At the SevenNet-l3i5 (machine-learned potential) level, the (11-20) face of TlKCl2 (space group #160) (film thickness 6.5 Å) shows an E_surf of 0.2 J m⁻².

According to PBEsol, a cobalt-on-nickel substitution (4-fold site) in Sn4Ni3IrSr2 (space group #115) (1 in every 12 substituted) has a mean density of states in a window of roughly ±0.4 eV centred on EF of 0.598 states/eV per atom.

At the CHGNet 0.3.0 (machine-learned potential) level, the (0001) face of D019 PtCo3 (space group #194) (film thickness 8.2 Å) shows an E_surf of 1.1 J m⁻².

At the rMS-RPBEl level, a neutral calcium-on-yttrium antisite defect in YCaBa2Te4 (space group #10) (32-atom simulation cell, with respect to the elemental phases) (remark: doubtful: it includes the strain energy of another functional's geometry) shows a defect formation enthalpy ΔHf of -0.6 eV.

According to r²SCAN, a phosphorus-on-oxygen substitution (1-fold site) in orthorhombic V2O5 (space group #59) (1 in every 20 substituted) has a calculated largest energy gap near the Fermi level of 1.266 eV and a calculated HOMO-LUMO gap of 0.000 eV. As measured, undoped V2O5 (layered bulk V2O5, Pmmn) has an optical gap of 2.35 eV (optical measurement from earlier literature).

At the r²SCAN level, Li substituting for Zn in YSc2Pd4Zn (space group R-3m) (1 in 4) shows a substitution energy of 0.2 eV.

According to r²SCAN, the (001) face of In6AuPd5 (space group #10) (film thickness 14.0 Å) has a WF of 4.5 eV.

According to r2SCAN+rVV10, the (010) face of BiWSc2O8 (space group #65) (film thickness 6.9 Å) has a WF of 6.1 eV.